First-principles data

Sc2TaNbN4 [P-6m2], P-6m2-type order, 20% pairs of dissimilar atoms; PET-OMAD-S (machine-learned potential); elastic tensor component C44: 148.2 GPa; maximum zone-centre vibrational frequency of the computational cell: 670.4 cm⁻¹; total energy with respect to the P-6m2 configuration with 40% unlike-atom pairs: 170.7 meV atom⁻¹
InGaAlN3 [Cc]; vdW-DF2; hole eff. mass (directional harmonic avg.): 0.406 m0
tetragonal barium peroxide [I4/mmm]; r2SCAN; density ρ: 5.648 g cm⁻³; a: 3.810 Å; vs experimental value: density = 5.43 g/cm³ (tetragonal), a = 3.811, c = 6.822 Å (diffraction)
nickel; ADP (force field); G_Hill: 85.37 GPa; Hill Young's modulus EH: 221.3 GPa; elastic tensor component C11: 242.1 GPa; elastic tensor component C12: 150.7 GPa; elastic tensor component C44: 129.5 GPa; ν_VRH: 0.296; vs experimental value: shear modulus = 76 GPa (typical value), Young's modulus = 207 GPa, C11 = 244 GPa (fcc, single crystal), C12 = 150.8 GPa (fcc), C44 = 124.7 GPa (fcc), Poisson's ratio = 0.31 (293 K)
W4MoN5 [P-6m2]; PBEsol; a: 2.846 Å; unit-cell edge length c: 14.36 Å; density ρ: 14.86 g cm⁻³; avg. NN distance rNN: 2.172 Å; shortest N–X distance (X in the first shell): 2.148 Å; longest N bond length in the first coordination shell: 2.208 Å
Ta2TiCN2 [Cm]; SevenNet-l3i5 (machine-learned potential) (remark: without LO-TO splitting); ω_max(Γ): 724 cm⁻¹
InAuPdSb [F-43m]; LDA; enthalpy of formation: 0.09 eV per atom
ZrTi4Nb3N8 [R3m]; r2SCAN; a: 3.063 Å; unit-cell edge length c: 60.64 Å; density ρ: 6.808 g cm⁻³; avg. NN distance rNN: 2.150 Å; shortest Nb–X distance (X in the first shell): 2.203 Å; longest Nb bond length in the first coordination shell: 2.216 Å
SrAl2TiO6 [P4/mmm], same cell size and shape as SrAl2ZrO6; PBE; calculated band-gap energy: 0.41 eV
Na3AgS2 [Ibam], -0.5% equibiaxial strain in (001); HSE06@PBE; calculated band-gap energy: 3.31 eV
CuAu-I-type MnPd; PBEsol (remark: not the ground state); total magnetic moment per atom: 2.19 μ_B/atom
NaCl-type cesium fluoride; PBEsol; atomic volume: 26.7 A^3/atom; vs experimental value: volume = 27.11 Å³/atom (diffraction)